Calculated properties

Compound, Space group, System, Theory, Theoretical band gap [eV], observed
rhombohedral CHfNZr(11-20) surface, No. 160, 4.9 Å film, PBEsol, 0.00, -
monoclinic AuNi2(100) surface, No. 12, 13.1 Å film, PBE, 0.00, -
hexagonal CuS3Sc3Se2, No. 189, -, MS2, 1.50, -
orthorhombic CN4Si2(100) surface, No. 41, 5.5 Å film, PBE0@PBE, 5.68, -
tetragonal ordered Al0.5In0.5N, No. 123, -, HSE06@PBE, 2.39, "Al0.5In0.5N (alloy, wurtzite, P63mc): optical gap 2.56 eV (film, sputtered on sapphire, degenerate n-type 10^20-10^21 cm-3, Burstein-Moss shifted)"
orthorhombic As2In3P(110) surface, No. 20, 17.1 Å film, TPSS, 0.95, "bulk As2In3P (alloy, F-43m): band gap 0.7 eV (0 K, transmission edge and photoluminescence)"
Ge2N2O, Cmc21, "(010) surface, 11.7 Å film", HSE06, 3.04, -
monoclinic S4SnTi, No. 10, "2D sheet, 4 layers", LDA, 0.00, -